| Formula | Symmetry | Method | Volume [Å³ per atom] | measured |
|---|---|---|---|---|
| Y2Mn2Zn15 | R-3m | DFT-r2SCAN | 16 | - |
| Sr3Pt4Ga4 | I-43m | DFT-r2SCAN | 22 | - |
| Ca2CrPt4Ge3 | P-4m2 | DFT-r2SCAN | 19 | - |
| K2TlPdF6 | C2/m | DFT-r2SCAN | 18 | - |
| Pr2ErIn3Te6 | C2/m | r²SCAN+rVV10 | 34 | - |
| CoRh3Pt12 | P4/mmm | DFT-r2SCAN | 15 | - |
| Cs2Cu2CrTe4 | C2/m | r²SCAN+rVV10 | 30 | - |
| BaIrZnIn2 | P4/mmm | DFT-r2SCAN | 26 | - |
| Mg2CuZn | Cmcm | DFT-r2SCAN | 17 | - |
| Cu3AuAl2 | C2/m | DFT-r2SCAN | 14 | - |
| Y4Pd2Cu | R-3m | DFT-r2SCAN | 24 | - |
| CaCr4O8 | R-3m | r²SCAN+U | 12 | - |
| Li4MnNp3Se8 | R-3m | DFT-r2SCAN | 23 | - |
| C12H16Br2N4NiO4 | P21/c | r²SCAN+rVV10 | 10 | - |
| BaCaF | P4/nmm | r²SCAN+rVV10 | 34 | - |
| La6FeAl2 | P-62m | DFT-r2SCAN | 31 | - |
| Rb2BO3 | P6_3/mmc | DFT-r2SCAN | 20 | - |
| B2O3 | P2_12_12_1 | DFT-r2SCAN | 7 | B2O3 (P3121): volume = 9.05 Å³/atom (diffraction) |
| NaSi17 type-II silicon clathrate | - | DFT-r2SCAN | 22 | - |
| Y5AgGa4 | P4/mmm | DFT-r2SCAN | 23 | - |
| Ba3Si4 | P42/mnm | DFT-r2SCAN | 31 | - |
| EuScSb | I4/mmm | r²SCAN+rVV10 | 28 | - |
| C6H18F4O2P2Si | P21/c | r²SCAN+rVV10 | 9 | volume = 9.30 Å³/atom (120 K, diffraction) |
| YPdAg2 | Cmcm | DFT-r2SCAN | 20 | - |
| LaAu2Zn5 | Immm | DFT-r2SCAN | 19 | - |
| hanawaltite (Hg7O3Cl2) | - | DFT-r2SCAN | 23 | volume = 22.09 Å³/atom (diffraction) |
| GdAu2Si2 | I4/mmm | DFT-r2SCAN | 19 | volume = 18.30 Å³/atom (diffraction) |
| C32H30N6O6V2 | P-1 | r²SCAN+rVV10 | 9 | - |
| CaRh2Al9 | I4_1/amd | DFT-r2SCAN | 17 | - |
| Ba2Au3Ge5 | Ibam | DFT-r2SCAN | 23 | - |
| Ti3Ni2Al | Pmc2_1 | DFT-r2SCAN | 14 | - |
| Co2CrSi Heusler alloy | - | DFT-r2SCAN | 11 | - |